First-principles data

We ran GGA-PBEsol on ScCoC in P4₂/mmc (spins ferromagnetic) and found that its mean atomic volume is 12.5 Å3/atom.
We ran r²SCAN on SrCa₅Pt₃Li₃ in Cm (at 2 GPa) and found that its mean atomic volume is 26.4 Å3/atom.
When NbW2CrN2 in P4mm is calculated with MACE-MPA-0 (machine-learned potential), the mean atomic volume is 11.6 Å3/atom.
When Sr₂Bi₂O₂Se₃ in C2/m (+3% biaxial strain in the (001) plane) is calculated with r²SCAN, the mean atomic volume is 25.9 Å3/atom. When unstrained Sr2Bi2O2Se3 (P21/c) is measured, the volume is 24.33 Å³/atom (295 K, diffraction).
When Ga₅P₂AsSb₂ in I4̄m2 is calculated with revTPSS, the mean atomic volume is 24.0 Å3/atom.
We ran MEAM (force field) on Ti6NiAl in Pm-3 (-0.5% biaxial strain in the (001) plane) and found that its mean atomic volume is 16.1 Å3/atom.
We ran r²SCAN on YIr₃Si₂ in P6/mmm and found that its mean atomic volume is 16.1 Å3/atom.
When Sr₄Cr₃O₁₀ in I4/mmm is calculated with GGA-PBEsol (remark: not the ground state), the mean atomic volume is 11.7 Å3/atom.
We ran SevenNet-0 (machine-learned potential) on ScCuF₆ in R3̄m and found that its mean atomic volume is 10.2 Å3/atom.
We ran r²SCAN on Pt₇AlGe₂ in I4/mmm and found that its mean atomic volume is 15.9 Å3/atom.
We ran MEAM (force field) on V₄Pd in Fmmm (at 4 GPa) and found that its mean atomic volume is 13.8 Å3/atom.
We ran r²SCAN on CaCoNiSi₂ in P4₂/mmc and found that its mean atomic volume is 14.9 Å3/atom.
When Ir₂AgCu₃Al₂ in R3m (-2% biaxial strain in the (0001) plane) is calculated with GGA-PBEsol, the mean atomic volume is 12.9 Å3/atom.
We ran r²SCAN on ZnGa₂S₂TeSe in P1 and found that its mean atomic volume is 24.2 Å3/atom.
We ran EAM (force field) on Fe₃Co₃Pd₂ in P4mm (at 3 GPa) and found that its mean atomic volume is 12.0 Å3/atom.
When C₈H₁₈N₂O₄ in C2/m (at 4 GPa) is calculated with PET-OMat-S+D3(BJ) (machine-learned potential), the mean atomic volume is 6.9 Å3/atom. When C8H18N2O4 (C2/m) at ambient pressure is measured, the volume is 8.38 Å³/atom (298 K, diffraction).
When In₃GaAs₂Sb₂ in Fmm2 is calculated with PET-MAD-S 1.6 (machine-learned potential), the mean atomic volume is 30.0 Å3/atom.
When TiZnGa in P6₃/mmc is calculated with r²SCAN, the mean atomic volume is 15.1 Å3/atom.
When Au3Cu3Ga2 in Pmmm is calculated with r2SCAN+SOC, the mean atomic volume is 14.6 Å3/atom.
We ran r²SCAN on LaNiAs₂ in P4/nmm and found that its mean atomic volume is 20.5 Å3/atom.
When Sc₄Pt₃In in R3̄m is calculated with r²SCAN, the mean atomic volume is 18.8 Å3/atom.
We ran HSE on Hf₃Sn in Pm3̄n and found that its mean atomic volume is 21.8 Å3/atom.
We ran r2SCAN+D3(BJ) on C₆H₈N₃S₅Re in P1̄ and found that its mean atomic volume is 13.8 Å3/atom.
When CaGeAs₂ in I4̄2d is calculated with OFR2, the mean atomic volume is 24.8 Å3/atom.
When Zr₃Ga₄ in Immm is calculated with PET-OMat-S (machine-learned potential), the mean atomic volume is 19.0 Å3/atom.
When PbCdSn2Se4 in Imma is calculated with GGA-PBEsol, the mean atomic volume is 25.8 Å3/atom.
We ran MACE-MPA-0 (machine-learned potential) on Ta₂W₆NbCo in Amm2 and found that its mean atomic volume is 16.2 Å3/atom.
We ran GGA-PBEsol on La₄SiSbS₂ in Imma and found that its mean atomic volume is 27.8 Å3/atom.
We ran r2SCAN+rVV10 on Pb₅SiC₄ in R3m and found that its mean atomic volume is 19.0 Å3/atom.
We ran EAM (force field) on TiAl₂ in I4₁/amd and found that its mean atomic volume is 16.6 Å3/atom. In experiments on TiAl2 (Cmmm), the volume is 16.09 Å³/atom (diffraction).
We ran r2SCAN+D3(BJ)-ATM on Ba₂GaNbO₆ in P4/mmm (-1.6% uniaxial strain along [100]) and found that its mean atomic volume is 13.1 Å3/atom.
When ZnTeSe₄ in P2/c is calculated with PET-OMAD-S (machine-learned potential), the mean atomic volume is 26.7 Å3/atom.